Simulation summary

- TlLiO in R-3m, No. 166: r²SCAN ρ 7.98 g cm⁻³, E_compound − E_competing phases 18 meV atom⁻¹, E_coh per atom 3.47 eV per atom
- AlGaCu2Te4 in I-42m, No. 121: HSE theoretical band gap 1.1 eV [expt.: AlGaCu2Te4 (alloy, I-42d): band gap 1.45 eV (nanostructure)]
- bismuth nickel oxide (BiNiO3) in R3c, No. 161: r²SCAN net spin moment 0.0 Bohr magnetons per atom
- Si4BiAs5 in P-3m1, No. 164: r2SCAN+rVV10 mean atomic volume 25 Å³ per atom
- AlMnNi2 in Fm-3m, No. 225: r²SCAN heat of formation -0.5 eV per atom [expt.: AlMnNi2 (alloy, Pm-3m): formation enthalpy -128 kJ/mol (high-temperature direct reaction calorimetry)]
- BiAuLi2 in Cmcm, No. 63: r2SCAN+rVV10 ρ 8.42 g cm⁻³, E_compound − E_competing phases 29 meV atom⁻¹, E_coh per atom 2.83 eV per atom, density of states at the Fermi level 0.05 per eV per atom
- MnLa2SiN4 in P222_1, No. 17: r²SCAN mean atomic volume 14 Å³ per atom
- CrKPO4 in Pmn2_1, No. 31: r²SCAN heat of formation -2.3 eV per atom
- half-Heusler SnCoTa in F-43m, No. 216: r²SCAN elastic shear modulus 96 GPa, Young modulus 243 GPa
- Na2CsBr3 in Immm, No. 71: HSE theoretical direct band gap 5.25 eV
- SnGd2S5 in Pbam, No. 55: GGA-PBE heat of formation -1.4 eV per atom
- CrRbCs2F6 in Fm-3m, No. 225: r²SCAN heat of formation -3.1 eV per atom
- Tl2LiCsCl6 in P3m1, No. 156: rev-vdW-DF2 theoretical direct band gap 2.09 eV
- WScO4 in Cmmm, No. 65: r2SCAN+U net spin moment 0.0 Bohr magnetons per atom
- NaV2O5 in Cmcm: r2SCAN+U mean atomic volume 14 Å³ per atom [expt.: NaV2O5 (Pmmn): volume 12.25 Å³/atom (295 K, diffraction)]
- Ba4NiSbO8 in Cmmm: r2SCAN+U mean atomic volume 16 Å³ per atom
- CsCl-type HgLa in Pm-3m, No. 221: r²SCAN heat of formation -0.6 eV per atom
- U3P2S2 in I-4, No. 82: r²SCAN theoretical band gap 0.0 eV
- plumbous oxide (PbO) in Pbcm, No. 57: GGA-PBE net spin moment 0.0 Bohr magnetons per atom
- NaH6AsO6 in R3, No. 146: r2SCAN+rVV10 mean atomic volume 8 Å³ per atom
- Ca2SeS in R-3m: HSE theoretical band gap 3.0 eV
- Si2O3ClF in P1: r2SCAN+rVV10 heat of formation -2.8 eV per atom
- NiLa2LiO5 in Ima2, No. 46: r²SCAN net spin moment 0.0 Bohr magnetons per atom
- MnKFr2O4 in P2_1/m, No. 11: r2SCAN+U mean atomic volume 22 Å³ per atom